Within GLLB-SC, Li2Zn3Te4 [P-43m] (+1.6% isotropic strain within the (111) plane) is found to have a computed Eg (direct) of 2.036 eV.
When In0.5Ga0.5N (alloy, wurtzite, P63mc) is measured, the band gap is 1.75 eV (film, 295 K, optical absorption). InGaN2 [P3m1] (-1% uniaxial strain along [11-20]) was studied in DFT (PBEsol), where its computed Eg (direct) equals 0.268 eV.